Calculated properties

GFN1-xTB (tight binding) gives tetragonal In3PAs2 (space group I-4m2) (+1.5% biaxial strain in the (001) plane) a lowest ω_opt(Γ) (< 0 if imaginary) of 27.28 1/cm.
PET-OMAD-S+D3(BJ) (machine-learned potential) predicts that beta-Si3N4 (+2.25% uniaxial strain along [0001], other dimensions held) has a lowest ω_opt(Γ) (< 0 if imaginary) of 170.8 1/cm.
PBEsol+D3 predicts that trigonal ordered Mg0.5Zn0.5O (space group P3m1) (+2% biaxial strain in the (0001) plane, other dimensions held) has a lowest ω_opt(Γ) (< 0 if imaginary) of 127.2 1/cm.
MACE-MPA-0+D3(BJ) (machine-learned potential) predicts that t-Se has a lowest ω_opt(Γ) (< 0 if imaginary) of 84.14 1/cm.
PBE predicts that hexagonal BeSc2P2Te (space group P-6m2) has a lowest ω_opt(Γ) (< 0 if imaginary) of 62.48 1/cm.
MACE-MPA-0 (machine-learned potential) gives MnMoGa2 (space group P21/m) a lowest ω_opt(Γ) (< 0 if imaginary) of 95.12 1/cm.
PET-MAD-S 1.6 (machine-learned potential) gives CaMg2Bi2 (space group P-3m1) a lowest ω_opt(Γ) (< 0 if imaginary) of 57.54 1/cm.
PBE+D3(BJ)-ATM gives rhombohedral LiScS2 (space group R-3m) a lowest ω_opt(Γ) (< 0 if imaginary) of 199.3 1/cm.
SevenNet-l3i5+D3(BJ) (machine-learned potential) predicts that ZrGeSi2O8 (space group Imm2) has a lowest ω_opt(Γ) (< 0 if imaginary) of -220.4 1/cm.
PET-OMAD-S (machine-learned potential) predicts that rhombohedral Zr3N (space group R-3c) (-0.75% biaxial strain in the (0001) plane) has a lowest ω_opt(Γ) (< 0 if imaginary) of 110.1 1/cm.
SevenNet-l3i5 (machine-learned potential) gives monoclinic Sc5Al2N7 (space group C2/m) a lowest ω_opt(Γ) (< 0 if imaginary) of -129.3 1/cm.
MACE-MPA-0 (machine-learned potential) predicts that orthorhombic ZrWSi4 (space group F222) has a lowest ω_opt(Γ) (< 0 if imaginary) of 117.3 1/cm.
SevenNet-0 (machine-learned potential) gives monoclinic TiSe2O6 (space group P2_1/c) (+3% biaxial strain in the (100) plane, other dimensions held) a lowest ω_opt(Γ) (< 0 if imaginary) of 41.02 1/cm.
In experiments on SbI3 (R-3), the electronic permittivity is 4.4 (along c), the refractive index is 2.78 (at 589 nm, 298 K) and the size of the birefringence is 0.46 (single crystal, at 700 nm, 295 K, uniaxial negative). PBE+D3(BJ) gives rhombohedral SbI3 (space group R-3) a lowest ω_opt(Γ) (< 0 if imaginary) of 36.06 1/cm, a mean clamped-ion dielectric constant of 7.564, a mean long-wavelength refractive index of 2.750 and a ne − no of -0.335.
PET-OMAD-S (machine-learned potential) predicts that tetragonal TlAlSb2 (space group P-4m2) (+1.5% shear strain between [100] and [001]) has a lowest ω_opt(Γ) (< 0 if imaginary) of 38.17 1/cm.
PBEsol gives tetragonal TiRuIrAl (space group P4mm) (+2% uniaxial strain along [110], other dimensions held) a lowest ω_opt(Γ) (< 0 if imaginary) of 135.0 1/cm.